Crystal	Space group	System	measured	Method	Remark	Calculated bandgap energy [eV]
Rh5Pd	P-3m1	-	-	HSE06 hybrid DFT	-	0.00
PdTe2O6F2	No. 147	-	-	HSE06 hybrid DFT	-	0.00
TaCo6Ag5	No. 65	-	-	r2SCAN meta-GGA	-	0.00
In6AlSb7	R3m	+1.5% uniaxial strain along [1-100], other dimensions held	-	DFT (PBEsol)	-	0.00
Pb3Se2Te	No. 157	-	-	r2SCAN meta-GGA	-	1.44
Fr2NiF6	No. 225	-	-	MN12-SX	-	4.93
hexagonal FeGe	P6/mmm	+0.8% uniaxial strain along [11-20]	unstrained FeGe (hexagonal kagome (CoSn type), P6/mmm): band gap 0 eV (metallic, no gap)	AM05	-	0.00
ScInB2O6	No. 148	-	-	AK13	-	4.91
TiNbS4	No. 12	-	-	HSE06 hybrid DFT	-	0.00
Mn6NiBi2	P-62m	-	-	HSE06 hybrid DFT	not the ground state; doubtful: it relaxed to a cell whose proportions differ from the given one's by over 8%	0.00
C6N6O3	P21/c	at 6 GPa	-	HSEsol	-	4.65
MgCdS2	P3m1	-1% biaxial strain in the (10-10) plane	-	HSE06 hybrid DFT	-	3.02
PbZn5Te6	No. 156	-	-	DFT (PBEsol)	-	0.48
Si6C5Sn	No. 156	0.5 GPa	-	v2-sregTM	-	0.00
Sn3SeTe2	No. 139	uniaxial [001] strain of +1.5%	-	r2SCAN meta-GGA	-	0.00
YbBiO4	I41/amd	on the lattice of YbVO4	-	DD-r2SCANH	4f levels left out	3.10